First-principles data

Formula	Symmetry	System	experiment	Functional	Remark	Result
F₄FeLi	Cmmm	[100] axis strained uniaxially by -0.8%	-	DFT-HSE06	-	highest zone-centre vibration of the computed cell 557.0 cm⁻¹; largest spin moment on one atom 4.220 μB; energy relative to the unstrained cell 0.377 meV/atom; uniaxial stress, positive in tension -1.368 GPa
GaAsSiO	P4/nmm	on the lattice of CrAsSiO	-	DFT-r2SCAN	doubtful	density of states within about 0.2 eV of the Fermi level 0.452 states/eV per atom
ordered Cd₀.₈Zn₀.₂Te	I4̄m2	-	-	DFT-PBEsol	-	hole mass (harmonic mean over directions) 0.148 m_e; shear modulus (Hill average) 15.50 GPa; Young's modulus (Hill average) 41.50 GPa; elastic constant C11 67.54 GPa; elastic constant C12 24.37 GPa
Cd₂S₂Se₃TeZn₄	C2	-	-	MN12-SX	-	calculated band gap 1.81 eV
CGeV₂ MAX phase	-	-	resistivity = 21 μΩ cm (295 K)	DFT-PBEsol	-	resistivity from phonons at 300 K (in the basal plane) 20.45 μΩ cm; resistivity from phonons at 300 K (along c) 29.11 μΩ cm; electron-phonon coupling constant λ 0.443; electrons' mean free path at 300 K 4.914 nm
GaH₄InNa₂	Amm2	[001] axis strained uniaxially by +0.8%	-	DFT-r2SCAN	without LO-TO splitting	top optical phonon 1667 cm⁻¹
half-Heusler HfCoBi	F-43m	-	-	PET-OMat-S (machine-learned potential)	-	lowest optical phonon at the zone centre (negative if imaginary) 143.7 cm⁻¹; mean lattice thermal conductivity at 300 K 18.31 W/(m K); mean lattice thermal conductivity at 300 K with a single isotope of each element 18.40 W/(m K)
YZr2Rh	P4mm	-	-	SCAN	-	density of states within about 0.2 eV of the Fermi level 1.159 states/eV per atom; mean Fermi velocity 2.642 10⁵ m/s
O₆PtSeSr	P312	lattice parameters set to SrPtWO₆ values	-	PBE0	-	calculated smallest direct gap 4.247 eV
Al2SSe2	Cc	-2% biaxial strain in the (010) plane	-	DFT-r2SCAN	-	calculated smallest direct gap 3.340 eV
AsSiW₆	Pm3̄	-	-	DFT-r2SCAN	-	volume 15.1 Å³ per atom
ε-In₂S₃	-	-	volume = 21.83 Å³/atom (diffraction)	DFT-r2SCAN	-	volume 22.3 Å³ per atom
Lu3GeSe2	Immm	on the lattice of Sc3GeSe2	-	DFT-PBEsol	-	lowest optical phonon at the zone centre (negative if imaginary) 72.17 cm⁻¹
wurtz-stannite Cu₂MgSe₄Si	-	+2.4% axial strain along [010] at fixed cross-section	-	r2SCAN+D3(BJ)-ATM	-	calculated band gap 1.29 eV
AgAu₂Sn	Pm	-	-	DFT-PBEsol	-	lowest optical phonon at the zone centre (negative if imaginary) 36.37 cm⁻¹
CuRh₂W	Pmmm	-	-	DFT-r2SCAN	-	volume 13.7 Å³ per atom